Within HSE, ordered Cd0.8Zn0.2Se in R3m is found to have a unit-cell parameter a of 4.278 Å, a length of lattice vector c of 52.63 Å, a ρ of 5.435 g/cm^3, a mean nearest-neighbor separation of 2.600 Å and a shortest interatomic distance of 2.465 Å.
Hg-site Ga (Ga(Hg)) (2-fold site) in Hg2OCl in P-1 (on 1 of 16 sublattice sites) was studied in r²SCAN, where its unit-cell parameter a equals 6.017 Å, its b equals 6.697 Å, its length of lattice vector c equals 9.708 Å, its average distance from the dopant site to its 2 nearest neighbors equals 1.807 Å and its lattice volume change on a per-atom basis equals 0.438 %.
Within r2SCAN+D3(BJ), TaHfSe in P4/nmm is found to have a unit-cell parameter a of 3.478 Å and a length of lattice vector c of 9.782 Å.
Within GGA-PBEsol, Bi2Se3O10 in C2/c is found to have a unit-cell parameter a of 15.90 Å, a b of 7.541 Å, a length of lattice vector c of 7.994 Å and a β (conventional cell) of 112.3 degrees. In experiments on Bi2Se3O10 (C2/c), b = 7.438 Å (single crystal, 173 K, single-crystal X-ray diffraction, on the paper's own axes).
Pt-site Fe (Fe(Pt)) (next to 3 S and 3 Se) in a sheet of Pt3VS4Se4 (on 1 of 9 sublattice sites) was studied in r²SCAN, where its unit-cell parameter a equals 3.527 Å, its b equals 12.13 Å, its vertical distance between the top and bottom atoms equals 3.156 Å, its average distance from the dopant site to its 6 nearest neighbors equals 2.363 Å and its ΔA_atom/A_atom equals -1.103 %.
Within r²SCAN, As-site Ge (Ge(As)) (site 3 of 3) in In8P4As3Sb in P3m1 (on 1 of 9 sublattice sites) is found to have a unit-cell parameter a of 4.265 Å, a length of lattice vector c of 28.29 Å, an average distance from the dopant site to its 4 nearest neighbors of 2.593 Å and a lattice volume change on a per-atom basis of -0.152 %.
AgLaS2O8 in P-3m1 was studied in r²SCAN, where its unit-cell parameter a equals 5.191 Å, its length of lattice vector c equals 7.671 Å, its ρ equals 4.071 g/cm^3, its mean nearest-neighbor separation equals 1.646 Å and its average nearest-neighbor distance around S (CN = 4) equals 1.477 Å.
Within r²SCAN, Te substituting for Se in Zn3S2Se in P-4m2 (1 in 8) is found to have a unit-cell parameter a of 3.894 Å, a length of lattice vector c of 16.46 Å, an average distance from the dopant site to its 4 nearest neighbors of 2.565 Å and a lattice volume change on a per-atom basis of 1.049 %.
Within r2SCAN+D3(BJ), Bi-site Sn (Sn(Bi)) (site 2 of 2) in Bi2Ag2O2SSe in P4mm (on 1 of 8 sublattice sites) is found to have a unit-cell parameter a of 3.934 Å, a length of lattice vector c of 9.306 Å, an average distance from the dopant site to its 4 nearest neighbors of 2.251 Å and a lattice volume change on a per-atom basis of -0.564 %.
Within r²SCAN, vanadium-site Ag (Ag(V)) in VYO4 in C2/c (on 1 of 4 sublattice sites) is found to have a unit-cell parameter a of 7.476 Å, a b of 11.02 Å, a length of lattice vector c of 5.282 Å, an average distance from the dopant site to its 4 nearest neighbors of 1.968 Å and a lattice volume change on a per-atom basis of 0.534 %.
AuCuLaGe2 in I-4m2 was studied in r²SCAN, where its unit-cell parameter a equals 4.317 Å and its length of lattice vector c equals 10.48 Å.
WTaZr2C4 in P2/m was studied in r²SCAN, where its unit-cell parameter a equals 5.552 Å, its b equals 3.206 Å and its length of lattice vector c equals 5.588 Å.
Within GGA-PBEsol, Gd-site Sr (Sr(Gd)) in hexagonal Gd2O3 in P-3m1 (on 1 of 12 sublattice sites) is found to have a unit-cell parameter a of 3.720 Å, a length of lattice vector c of 5.842 Å, an average distance from the dopant site to its 7 nearest neighbors of 2.535 Å and a lattice volume change on a per-atom basis of 1.062 %.
Ga-site Cd (Cd(Ga)) (site 2 of 2) in Al3Ga4Sb7 in R3 (on 1 of 8 sublattice sites) was studied in r²SCAN, where its unit-cell parameter a equals 11.53 Å, its length of lattice vector c equals 10.74 Å, its average distance from the dopant site to its 4 nearest neighbors equals 2.774 Å and its lattice volume change on a per-atom basis equals 1.126 %.
Within r2SCAN+D3(BJ), SnZrS2Te2 in P3m1 is found to have a unit-cell parameter a of 3.836 Å and a length of lattice vector c of 25.63 Å.
N-site O (O(N)) (site 3 of 4) in Nb3Ta4N7 in P-6m2 (with 14.3% oxygen) was studied in r²SCAN, where its unit-cell parameter a equals 2.935 Å, its length of lattice vector c equals 20.46 Å, its average distance from the dopant site to its 6 nearest neighbors equals 2.321 Å and its lattice volume change on a per-atom basis equals 0.819 %.